Simulation summary

[PET-OMat-S (machine-learned potential)] In2CuSn (space group P3m1) (remark: doubtful: it relaxed to a cell whose proportions differ from the given one's by over 8%): average volume per atom = 23.7 Å3/atom
[DFT (PBE)] RuRh2CoAl4 (space group No. 99), -2.25% biaxial strain in the (001) plane: average volume per atom = 12.7 Å3/atom
[WC] Sr2TiTaO6 (space group No. 123): average volume per atom = 12.5 Å3/atom
[DFT (PBEsol)] rock-salt HfC, at 3 GPa: average volume per atom = 12.2 Å3/atom
[DFT (PBE)] Mo9NiSi6 (space group No. 121): average volume per atom = 14.1 Å3/atom
[CHGNet 0.3.0 (machine-learned potential)] CdZnSSe (space group No. 156), +2% biaxial strain in the (0001) plane: average volume per atom = 25.4 Å3/atom
[DFT (LDA)] Sc3InS3Se3 (space group No. 160): average volume per atom = 21.8 Å3/atom
[DFT (r2SCAN)] Dion–Jacobson CsCa2Nb3O10 (space group No. 123): average volume per atom = 14.6 Å3/atom
[PET-OMat-S (machine-learned potential)] Tl2Ga2SeTe3 (space group No. 42): average volume per atom = 31.4 Å3/atom
[DFT (r2SCAN)] Li2CdSb (space group No. 225): average volume per atom = 19.5 Å3/atom
[MACE-MPA-0 (machine-learned potential)] PdAu4 (space group No. 12), -1.5% biaxial strain in the (010) plane: average volume per atom = 17.3 Å3/atom
[PET-OMat-S (machine-learned potential)] 27R-SiC (space group R3m), +0.5% biaxial strain in the (0001) plane: average volume per atom = 10.6 Å3/atom [measured: unstrained SiC (27-layer polytype, R3m): volume = 10.34 Å³/atom (diffraction)]
[DFT (PBEsol)] Ga3NPAs (space group No. 156): average volume per atom = 17.9 Å3/atom
[SevenNet-0 (machine-learned potential)] FeNi3Si2 (space group P-3m1): average volume per atom = 10.8 Å3/atom
[PET-OMAD-S (machine-learned potential)] AuCuCd2Pb2 (space group No. 22): average volume per atom = 21.8 Å3/atom
[SevenNet-0 (machine-learned potential)] NiAgCu2 (space group P2), +4.5% biaxial strain in the (001) plane: average volume per atom = 13.8 Å3/atom
[DFT (LDA)] TiNb3Li4 (space group No. 229): average volume per atom = 14.4 Å3/atom
[DFT (PBEsol)] MnCr2O4 (space group No. 109), +3% biaxial strain in the (100) plane: average volume per atom = 10.6 Å3/atom [measured: unstrained MnCr2O4 (Fd-3m): volume = 10.72 Å³/atom (diffraction)]
[DFT (PBE)] wurtzite InAs (space group P63mc), -2% uniaxial strain along [1-100]: average volume per atom = 29.4 Å3/atom [measured: unstrained InAs (F-43m): volume = 27.79 Å³/atom (diffraction)]
[SevenNet-0 (machine-learned potential)] HfNi2Si2 (space group No. 139): average volume per atom = 13.6 Å3/atom
[SevenNet-0 (machine-learned potential)] Sr2BiNbO6 (space group No. 25): average volume per atom = 17.6 Å3/atom
[DFT (r2SCAN)] Na4MnN2S (space group P4/mmm), at 3 GPa: average volume per atom = 14.4 Å3/atom
[SevenNet-0 (machine-learned potential)] Sr2OI2 (space group No. 65): average volume per atom = 31.6 Å3/atom [measured: Sr2OI2 (Ibam): volume = 31.09 Å³/atom (173 K, diffraction)]
[DFT (PBEsol)] TiTaNi2Al4 (space group Pmm2): average volume per atom = 14.2 Å3/atom
[PET-OMat-S (machine-learned potential)] Al5N3As2 (space group No. 119): average volume per atom = 14.7 Å3/atom
[rigid-ion Morse (force field)] ZnO (space group No. 216), +0.8% uniaxial strain along [111]: average volume per atom = 11.7 Å3/atom [measured: unstrained ZnO (P63mc): volume = 11.90 Å³/atom (293 K, diffraction)]
[vdW-DF-cx] PdBi (space group No. 194): average volume per atom = 22.3 Å3/atom [measured: volume = 22.04 Å³/atom (diffraction)]
[PET-OMat-S (machine-learned potential)] HfZr2NbO8 (space group No. 166), at 2.5 GPa: average volume per atom = 10.9 Å3/atom
[DFT (PBEsol)] LaInO3 (space group No. 221): average volume per atom = 14.0 Å3/atom [measured: LaInO3 (Pnma): volume = 13.97 Å³/atom (295 K, diffraction)]
[DFT (PBEsol)] La2Sc2PbSi (space group No. 107): average volume per atom = 26.7 Å3/atom
[DFT (PBEsol)] Sn3C2Ge (space group No. 156): average volume per atom = 19.5 Å3/atom
[MACE-MPA-0 (machine-learned potential)] VO2 (space group No. 141): average volume per atom = 11.6 Å3/atom [measured: VO2 (P21/c): volume = 9.84 Å³/atom (diffraction)]